Simulation summary

inverse spinel magnesium ferrite (#74) by vdW-DF2 → spin moment of Fe 3.46 μB [experiment: MgFe2O4 (spinel, Fd-3m): ordered moment = 3.89 μB (for Fe, Fe3+ on tetrahedral A site, 14 mol% Mg on A sites, neutron diffraction)]
PbO-type iron telluride by vdW-DF3-opt2 → spin moment of Fe 2.03 μB [experiment: ordered moment = 2.3 μB (for Fe, approximate)]
gupeiite (triiron silicide) by optB86b-vdW → spin moment of Fe 2.52 μB [experiment: ordered moment = 2.4 μB (for Fe)]
La₄FeSb₂Se₁₀ (#57) by BLYP → spin moment of Fe 3.10 μB
strontium hexaferrite (SrFe₁₂O₁₉) (#194) by r²SCAN+U → spin moment of Fe 3.96 μB, spin moment of O 0.38 μB
Tb3Fe5O12 (Ia-3d) by vdW-DF-cx (remark: 4f moments left out) → spin moment of Fe 3.49 μB
Fe₂BP₃O₁₂ (#176) by BEEF-vdW → spin moment of Fe 3.81 μB
K₂FeGe₃Se₈ (#4) by PBE0 → spin moment of Fe 3.50 μB
orthorhombic perovskite terbium orthoferrite by PBE+U (remark: 4f moments left out) → spin moment of Fe 3.83 μB [experiment: ordered moment = 4.8 μB (for Fe, 1.5 K, neutron diffraction)]
dysprosium orthoferrite (DyFeO₃) (#62) by DFT-PBE (remark: 4f moments left out) → spin moment of Fe 3.53 μB
B20 iron monosilicide by rVV10 → spin moment of Fe 0.00 μB
PbFeO(BO3) (Pnma) by optB88-vdW → spin moment of Fe 3.41 μB
Fe₂MnGa (#225) by LAK → spin moment of Fe 3.13 μB, spin moment of Mn 3.71 μB
brunogeierite (iron orthogermanate) by HSE06+D3 (remark: D3 may have made this false) → spin moment of Fe 3.48 μB [experiment: ordered moment = 4.05 μB (for Fe, 1.8 K, neutron powder diffraction)]
Ca2Fe2O5 (Pnma) by r²SCAN+rVV10 → spin moment of Fe 3.73 μB [experiment: ordered moment = 4.5 μB (for Fe, 4.2 K)]
lanthanum ferrite perovskite (#62) by rev-vdW-DF2 → spin moment of Fe 2.48 μB [experiment: ordered moment = 4.4 μB (orthorhombic perovskite, for Fe, neutron diffraction)]